DFT results

zirconium diselenide, free-standing 2D crystal by HSEsol -> calculated band gap 1.00 eV
cubic lanthanum dihydride by PBEsol -> volume 14.6 Å³ per atom [expt.: volume 15.09 Å³/atom (diffraction)]
indium monoselenide, free-standing 2D crystal by PBE -> calculated smallest direct gap 1.522 eV
berndtite (tin disulfide) (P-3m1) by PBEsol+D3 -> lowest optical phonon at the zone centre (negative if imaginary) 212.8 cm⁻¹
Al2BiLaO6 (R32), -4.5% (0001) biaxial strain by PBE -> energy relative to the unstrained cell 64.61 meV/atom, mean in-plane stress, positive in tension -21.82 GPa
Mo6C5 (C2/m) by LDA -> energy of formation -0.04 eV per atom
Ta2VTi2C5 (R-3m), +1.5% (0001) biaxial strain by PBE -> strain normal to the (0001) plane -0.937 %
In2TeSe (R3m) by PBE+D3(BJ) -> lattice constant a 4.174 Å, lattice constant c 25.36 Å, density 5.679 g/cm³, mean distance to the nearest neighbour 2.747 Å
Si3Ge3N8 (Pm) by MACE-MPA-0 (machine-learned potential) -> volume 11.6 Å³ per atom
anatase titanium dioxide by GFN1-xTB (tight binding) -> shear modulus (Hill average) 41.51 GPa, Young's modulus (Hill average) 112.2 GPa, energy relative to the C2/c structure -7.07 meV/atom, Poisson's ratio (Hill average) 0.352, longitudinal speed of sound in a polycrystal 6.462 km/s [expt.: TiO2 (P42/mnm): longitudinal speed of sound 9.26 km/s (Voigt-Reuss-Hill average of measured elastic constants); TiO2 (rutile, P42/mnm): shear modulus 108.1 GPa (isotropic polycrystalline average), Young's modulus 283 GPa (ceramic), Poisson's ratio 0.27 (isotropic average)]
Mg5S4Te (I4/m) by SevenNet-l3i5 (machine-learned potential) -> shear modulus (Hill average) 37.43 GPa, Young's modulus (Hill average) 94.35 GPa, elastic constant C11 115.1 GPa, elastic constant C12 41.76 GPa, elastic constant C13 41.87 GPa, elastic constant C33 109.6 GPa
ordered Hf0.5Zr0.5TiN (P2_1), -2.4% (010) biaxial strain by PBE -> lattice constant a 5.090 Å, lattice constant b 5.312 Å, lattice constant c 6.176 Å, density 7.826 g/cm³, mean distance to the nearest neighbour 2.123 Å, shortest distance from Hf to its first shell of neighbours 2.209 Å
InGaPAs (P3m1), +2.4% biaxial strain in the (0001) plane by PBEsol -> lattice constant a 4.154 Å, lattice constant c 6.669 Å, density 4.840 g/cm³, mean distance to the nearest neighbour 2.490 Å, shortest distance from As to its first shell of neighbours 2.457 Å, longest distance from As to its first shell of neighbours 2.590 Å
ordered Ca0.5Sr0.5SnO3 (P4/mmm) by PBE -> volume 13.7 Å³ per atom
Ga2AlSbAs2 (Imm2) by PET-OMat-S (machine-learned potential) -> elastic Debye temperature 298.6 K
Sr3MnRuO6 (R-3c) by PBE+U -> lattice constant a 9.745 Å, lattice constant c 11.30 Å